DFT results

1. Hf<sub>5</sub>C<sub>3</sub>Ta<sub>2</sub> (C2/m, no. 12), at 3 GPa: LDA cell volume per atom 15 Å³/atom
2. ordered HfS<sub>0.25</sub>Se<sub>1.75</sub> (P3m1, no. 156), +2% (0001) biaxial strain: optB88-vdW cell volume per atom 26 Å³/atom
3. ordered Sn<sub>1.5</sub>Si<sub>0.5</sub>C (P3m1, no. 156), at 3 GPa: PBE cell volume per atom 18 Å³/atom
4. Ti<sub>5</sub>Nb<sub>2</sub>NiSi<sub>8</sub> (Pm, no. 6), +1% (001) biaxial strain: PBEsol cell volume per atom 15 Å³/atom
5. TiNi<sub>2</sub>Al (Fm-3m, no. 225): SevenNet-l3i5 (machine-learned potential) cell volume per atom 13 Å³/atom
6. Sr2HfSnO6 (Fm-3m): revPBE cell volume per atom 14 Å³/atom
7. InN (F-43m, no. 216), at 4.5 GPa: r²SCAN+D3(BJ) cell volume per atom 15 Å³/atom [expt.: InN (P63mc) at ambient pressure: volume 15.39 Å³/atom (diffraction)]
8. FeNi3B2 (Fmm2), +0.75% biaxial strain in the (100) plane: PBE cell volume per atom 9 Å³/atom